DFT results

wurtzite-stannite Cu2ZnSiS4, (001) in-plane biaxial strain of -1.5%
functional: r2SCAN+rVV10
calculated smallest direct gap: 1.894 eV
experimental value: unstrained Cu2ZnSiS4 (wurtz-stannite, Pmn21): smallest direct gap 3.32 eV (300 K)

NbVPd8 in #65
functional: r2SCAN
calculated band gap: 0.00 eV

ZnHfN2 in #166
functional: MS0
volume: 13.7 Å³/atom

TiGe2 in #180
functional: HSE06
volume: 15.6 Å³/atom
experimental value: TiGe2 (Fddd): volume 15.97 Å³/atom (diffraction)

rhombohedral Bi2Se3, ε = +2.4% along [11-20], all other strain components zero
functional: sX-LDA
calculated smallest direct gap: 0.610 eV
experimental value: unstrained Bi2Se3 (tetradymite, R-3m): band gap 0.27 eV (298 K)

CaAg2Sn in #225
functional: r2SCAN
remark: doubtful
mean Fermi velocity: 9.723 10⁵ m/s

Cd2Hg2ZnS5 in Cm
functional: revPBE0
volume: 24.9 Å³/atom

Sr4Br3Cl5 in Pm, +5.4% shear strain between [100] and [010]
functional: PBEsol
energy relative to the unstrained cell: 2.672 meV/atom
shear stress: 0.510 GPa

Pb3MgZnTe5 in R3m
functional: rev-vdW-DF2
volume: 31.8 Å³/atom

Ru4NiPd3P4 in #215
functional: PBEsol+DMFT
largest lasting moment of a d shell in the paramagnet: 0.081 μB
largest instantaneous moment of a d shell: 1.496 μB
mass enhancement of the quasiparticles: 1.164

MgSeO in #198
functional: PBEsol
calculated band gap: 1.30 eV

CrAg3Se4 in P-43m
functional: PET-OMat-S (machine-learned potential)
remark: without LO-TO splitting
highest zone-center phonon frequency: 269 cm-1

HgCd2SSe2 in P3m1
functional: r2SCAN+D3(BJ)+SOC
remark: doubtful: the gap is so narrow that the bands may be inverted
mean electron effective mass: 0.05 m_e

CdZn5Te6 in #156
functional: r2SCAN
remark: without LO-TO splitting
highest zone-center phonon frequency: 198 cm-1

Ba2Zn2SnAs in #187
functional: PBEsol
lowest optical phonon at the zone centre (negative if imaginary): 37.33 cm⁻¹

GaAlNAs in R3m
functional: r2SCAN+SOC
formation energy: -0.39 eV/atom